First-principles data

CsAg3Se2 in C2/m was studied in HSE06, where its a equals 16.91 angstrom, its lattice constant b equals 4.480 angstrom, its lattice constant c equals 9.285 angstrom, its crystallographic density Dx equals 6.299 g/cm^3, its mean nearest-neighbour distance equals 2.800 angstrom and its cell angle beta (conventional cell) equals 112.9 deg. Measurements on it find a = 16.742, b = 4.441, c = 9.097 Å (diffraction, on the paper's own axes). stannite-type CdCu2SnTe4 was studied in r2SCAN, where its a equals 6.285 angstrom and its lattice constant c equals 12.28 angstrom. Experiment gives it a = 6.198, c = 12.256 Å (powder). Rb substituting for K in KHO in P21/c (1 in 24) was studied in HSE06 (remark: doubtful: the cells may differ in a second way, such as a distortion that only some of them made, so their differences needn't come from the stated change), where its a equals 5.754 angstrom, its lattice constant c equals 7.945 angstrom and its change in average atomic volume equals 0.317 %. Mg2RhIn3 in Pmma was studied in r2SCAN, where its a equals 9.076 angstrom, its lattice constant b equals 3.658 angstrom and its lattice constant c equals 7.508 angstrom. The Sn_Ge defect in beta-NaFeO2-type GeN2Zn (1 in 8) was studied in r2SCAN, where its a equals 5.498 angstrom, its lattice constant b equals 6.461 angstrom, its lattice constant c equals 5.225 angstrom, its ⟨dNN⟩ (dopant site, 4-fold coordination) equals 2.036 angstrom and its change in average atomic volume equals 2.244 %. Within r2SCAN, In substituting for Ru in RuCo2Ni in P-6m2 (1 in 9) is found to have an a of 2.574 angstrom, a lattice constant c of 8.235 angstrom, a ⟨dNN⟩ (dopant site, 12-fold coordination) of 2.645 angstrom and a change in average atomic volume of 1.746 %. Se substituting for Te (site 2 of 2) in La6GeTe3S2 in C2/m (1 in 9) was studied in r2SCAN, where its a equals 7.573 angstrom, its lattice constant b equals 13.08 angstrom, its lattice constant c equals 7.801 angstrom, its ⟨dNN⟩ (dopant site, 6-fold coordination) equals 3.178 angstrom and its change in average atomic volume equals -0.922 %. IrRuScZr in Imm2 was studied in r2SCAN, where its a equals 4.580 angstrom, its lattice constant b equals 4.584 angstrom, its lattice constant c equals 6.471 angstrom, its crystallographic density Dx equals 10.50 g/cm^3, its mean nearest-neighbour distance equals 2.804 angstrom and its Zr–neighbour distance averaged over the 8 closest atoms equals 2.805 angstrom.